Crystal  Space group  System  Functional  Remark  Result  experimental value
YAlGe  P-6m2  -  LDA (VWN)  -  density of electronic states g(E) within roughly 0.2 eV on either side of the Fermi level 0.215 states/eV per atom; mean magnitude of the group velocity on the Fermi surface 4.018 10⁵ m/s  -
orthorhombic BiInO4  #65  (001) biaxial strain, ε = +0.75%  SevenNet-l3i5 (machine-learned potential)  -  energy difference ΔE with respect to the unstrained lattice 0.941 meV atom⁻¹; mean in-plane stress (negative in compression) 1.429 GPa  -
monoclinic Sc4GeO8  #12  -  DFT (PBEsol)  without LO-TO splitting  maximum zone-center phonon frequency (no LO-TO splitting) 699 cm⁻¹  -
CdZrAg  P63/mmc  -  r2SCAN meta-GGA  -  product of resistivity and electron mean free path along the c direction 7.035 10⁻¹⁶ Ω m²  -
trigonal CdLiNaO2  #156  -  AM05  -  volume per atom 12.7 Å3/atom  -
trigonal ordered Cd0.125Hg0.125Zn0.75S  #156  -  Stillinger-Weber (force field)  -  K0 82 GPa  -
tetragonal ZnNiPtTi  #119  -  MGGAC  -  mean magnitude of the group velocity on the Fermi surface 1.763 10⁵ m/s  -
tetragonal CoWZrSi2  #119  -  DFT (PBEsol)  -  formation enthalpy -0.42 eV/atom  -
alpha-stannous sulfide  #62  -  r2SCAN meta-GGA  -  volume per atom 25.6 Å3/atom  volume = 24.31 Å³/atom (diffraction)
orthorhombic ScSbO4  #65  ε_[010] = -0.8%, uniaxial  DFT (PBEsol)  -  minimum optical phonon frequency ω_min at the Γ point (imaginary modes negative) 110.0 cm⁻¹; κl,avg (300 K) 31.54 W/m-K; isotropic average of the lattice thermal conductivity tensor at 300 K in the absence of isotopic disorder 31.71 W/m-K  -
tetragonal Rh2Pt  #139  -  r2SCAN meta-GGA  -  mass density 15.58 g/cm^3; average nearest-neighbor distance 2.672 Å; unit-cell edge length a 2.718 Å; c-axis lattice parameter 11.57 Å; mean bond length between the Rh site and its 12 nearest neighbours 2.709 Å  -
hexagonal LuHBr2  #194  -  r2SCAN+D3(BJ)  -  electron effective mass 0.80 m_0  -
rhombohedral ordered In0.6Ga0.2Al0.2P  #160  -  HSE06 hybrid DFT  -  electron effective mass 0.14 m_0  -
AgCuMn2O4  P-6m2  -  AM05+SOC  not the ground state  net magnetization 1.00 μ_B/atom  -
trigonal GaRbSbH  #156  -  r2SCAN meta-GGA  doubtful: two programs disagree under PBEsol  static dielectric constant ε0 10.8  -
orthorhombic Zn2MgSTe2  #44  -  DFT (PBEsol)  -  calculated band gap 1.07 eV  -
orthorhombic ordered Ga0.5Al0.5As0.5Sb0.5  #25  -  PET-OMAD-S (machine-learned potential)  -  θD from elastic constants 293.1 K  -
tetragonal SnZrBa2O6  #87  -  HSE06+BSE  -  Eb (lowest direct exciton) 0.621 eV; refractive index at λ = 589 nm from the Bethe–Salpeter equation 2.101  -
monoclinic ordered PbS0.25Se0.5Te0.25  #10  -  HSE06 hybrid DFT  -  calculated direct band gap 0.625 eV  -
MgFePt2  P4/mmm  +1% biaxial strain in the (001) plane  HSE06 hybrid DFT  -  calculated band gap 0.00 eV  -
monoclinic Mo2HfSe5Te  #8  -  optB86b-vdW  doubtful: it includes the strain energy of another functional's geometry  formation enthalpy -0.71 eV/atom  -
tetragonal K2CsPO4  #121  5 GPa  HSE06+BSE  -  Eb (lowest direct exciton) 1.018 eV; refractive index at λ = 589 nm from the Bethe–Salpeter equation 1.688  -
triclinic Bi3AgS6  #2  -  DFT (PBEsol)  -  minimum optical phonon frequency ω_min at the Γ point (imaginary modes negative) 29.46 cm⁻¹  -
trigonal TaV2  #164  lattice fixed to that of V2W  HSE06 hybrid DFT  -  density of electronic states g(E) within roughly 0.2 eV on either side of the Fermi level 1.149 states/eV per atom; mean magnitude of the group velocity on the Fermi surface 3.528 10⁵ m/s  -